Simulation summary

Within PET-OMat-S (machine-learned potential), Co2PdSi2 in P3m1 is found to have a shear modulus (Hill average) of 24.91 GPa, a Young's modulus (Hill average) of 70.97 GPa, an elastic constant C11 of 173.8 GPa, an elastic constant C12 of 162.6 GPa, an elastic constant C13 of 137.2 GPa and an elastic constant C33 of 192.7 GPa.
Within LDA, BaP3 in P21/c is found to have a formation energy of -0.72 eV/atom.
Within r²SCAN, HfTiZr4In4 in P4/m (remark: doubtful) is found to have a magnetic moment of 0.40 μB/atom.
Within mBEEF, Zr6ZnBi2 in P-62m is found to have a volume of 22.4 Å³/atom.
Ba4IrSe6 in R-3c was studied in MACE-MPA-0 (machine-learned potential) (remark: without LO-TO splitting), where its highest zone-center phonon equals 168 cm-1.
Within PET-OMat-S (machine-learned potential), La3CoGa5 in P-62m is found to have a bulk modulus of 63 GPa.
beta′-TaRu (+1% biaxial strain in the (100) plane) was studied in r²SCAN, where its volume equals 16.0 Å³/atom. When unstrained TaRu (P4/mmm) is measured, the volume is 15.37 Å³/atom (diffraction).
CeLi2Zn3 in P6/mmm was studied in MACE-MPA-0 (machine-learned potential), where its bulk modulus equals 52 GPa.
BaPb4Te5 in Immm was studied in SCAN (remark: doubtful), where its electron effective mass equals 0.16 m_e.
Within HSE06+D3(BJ), In2AlGaSe6 in R3m is found to have a theoretical smallest direct gap of 1.459 eV.
Within GGA-PBEsol, FeCoIn in I4mm is found to have a volume of 13.8 Å³/atom.
SiSn in P63mc was studied in TASK, where its median energy of the optical transitions equals 4.008 eV.
RbCdCO3F in P-6m2 was studied in r2SCAN+D3(BJ), where its theoretical band gap equals 2.38 eV. In the lab, it shows an optical gap of 5.05 eV (powder, diffuse reflectance).
Within r²SCAN, LiCu2AgZrSe4 in P-42m (+1.5% shear strain between [001] and [100]) is found to have a theoretical band gap of 1.77 eV.
Zn3InAlSe6 in R3 (+3% biaxial strain in the (0001) plane) was studied in r2SCAN+D3(BJ), where its electron effective mass equals 0.16 m_e.
Ba2HgSe2F2 in P-4m2 was studied in HSE, where its volume equals 25.2 Å³/atom.